First-principles data

GW (G0W0@LDA) run on B4 MgO finished: calculated lowest direct bandgap = 6.027 eV; vs measured: MgO (rock salt, Fm-3m): band gap 7.83 eV
PET-OMat-S (machine-learned potential) run on monoclinic Ge₅SSeTe₃ in Cm, no. 8, +1% uniaxial strain along [010] finished: mean atomic volume = 26.2 Å³/atom
PW91 run on Ir finished: mean atomic volume = 14.7 Å³/atom; vs measured: volume 14.15 Å³/atom (diffraction)
MACE-MPA-0 (machine-learned potential) run on cubic perovskite HfCaO₃ in Pm-3m, no. 221 finished: mean atomic volume = 13.8 Å³/atom
GGA-PBE run on B2 RuTi in Pm-3m, no. 221 finished: ΔE_f = -0.73 eV/atom; vs measured: formation enthalpy -154 kJ/mol (calorimetry)
GGA-PBEsol run on monoclinic Ta₃LuO₉ in P2₁/m, no. 11, -1.5% biaxial strain in the (100) plane (remark: doubtful) finished: average electron effective mass = 1.17 mₑ
GGA-PBE run on orthorhombic TiHfPb₂S₆ in Pmm2, no. 25 (remark: doubtful) finished: harmonic mean of the directional hole effective masses = 0.622 mₑ
GGA-PBEsol run on CoNiB2 in Amm2 finished: longest B bond length in the first coordination shell = 2.130 Å